Computed values

r2SCAN+U gives rhombohedral MgMn₃Fe₈O₁₆ (R3m, No. 160) a crystal density of 4.83 g/cm³ and an energy above the convex hull of competing phases of 4 meV atom⁻¹.
PBE predicts that tetragonal CoSb₂O₆ (cobalt antimonate) (P4₂/mnm, No. 136) has a magnetic moment of 0.00 μB/atom.
As measured, KHSO4 (Pbca) has a volume of 13.96 Å³/atom (294 K, diffraction). r2SCAN gives tetragonal KHSO₄ (potassium bisulfate) (P4₁, No. 76) a mean atomic volume of 15.5 Å³/atom.
r2SCAN+rVV10 gives tetragonal KMn₂AsTe (I4mm, No. 107) a largest atom-resolved magnetic moment of 4.02 Bohr magnetons, a magnetization of 0.00 T and an energetic preference for ferromagnetism over the lowest-lying alternative ordering of -402.3 meV per magnetic atom.
r2SCAN gives tetragonal BaOs₂Ir₄P₂ (I4/mmm, No. 139) (no spin) a mean atomic volume of 17.3 Å³/atom.
PBE gives tetragonal Tl₃SnF₅ (I4cm, No. 108) a crystal density of 6.34 g/cm³, an energy above the convex hull of competing phases of 46 meV atom⁻¹ and an E_coh of 3.55 eV per atom.
HSEsol gives trigonal Hg₂MoSe₂ (P3m1, No. 156) a formation energy of -0.44 eV per atom.
r2SCAN predicts that tetragonal CaMn₂N₂ (P-4m2, No. 115) has a crystal density of 4.21 g/cm³ and an E_coh of 4.31 eV per atom.